Q: What does MACE-MPA-0 (machine-learned potential) give for RbIBr (C2/m)?
A: The elastic Debye temperature is 93.77 K.

Task: estimate the r²SCAN-L result for PtAg5 (P-6m2).
Answer: formation energy 0.0 eV/atom

Q: What does r²SCAN+rVV10 give for ordered Sn0.125Ge0.125Si0.75 (Cm)?
A: The formation energy is 0.1 eV/atom.

Task: estimate the HISS result for In7PAs6 (R3m) (-1% uniaxial strain along [11-20]).
Answer: theoretical band gap 0.9 eV

Measurements on CdO (rocksalt, Fm-3m) find a highest zone-centre phonon of 262 cm⁻¹ (infrared measurements).
Q: What does DFT-PBEsol give for wurtzite cadmium oxide (remark: without LO-TO splitting)?
A: The highest zone-center phonon frequency is 433 cm-1.

Measurements on unstrained Ca2CuO3 (Immm) find a band gap of 1.7 eV (electron spectroscopy).
Q: What does hybrid DFT (HSE06) give for Ca2CuO3 (Immm) (+2% biaxial strain in the (100) plane)?
A: The theoretical band gap is 0.0 eV.

Q: What does GLLB-SC give for CaMgSe2 (P4/mmm) (remark: doubtful)?
A: The mean electron effective mass is 0.33 m_e.

In experiments on unstrained LuVO4 (I41/amd), the highest zone-centre phonon is 900 cm⁻¹ (single crystal, polarized micro-Raman spectroscopy).
Q: What does DFT (r2SCAN) give for zircon-type LuVO4 (I41/amd) (+0.8% biaxial strain in the (001) plane) (remark: without LO-TO splitting)?
A: The highest zone-center phonon frequency is 913 cm-1.

Q: What does DFT-PBEsol give for ordered Al0.75Ga0.25P0.25As0.25Sb0.5 (Amm2) (remark: doubtful: the gap is so narrow that the bands may be inverted)?
A: The mean electron effective mass is 0.09 m_e.

Q: What does vdW-DF2 give for Be2Cd3SSe4 (Imm2)?
A: The theoretical band gap is 0.9 eV.

Task: estimate the hybrid DFT (HSE06) result for HfPtCuZn (F-43m).
Answer: elastic constant C44 42.28 GPa, Poisson's ratio (Hill average) 0.417, longitudinal speed of sound in a polycrystal 3.833 km/s, transverse speed of sound in a polycrystal 1.447 km/s and elastic Debye temperature 195.2 K

Task: estimate the PET-MAD-S 1.6 (machine-learned potential) result for MgAu2ZnAl (P3m1).
Answer: lowest optical phonon at the zone centre (negative if imaginary) 70.42 cm⁻¹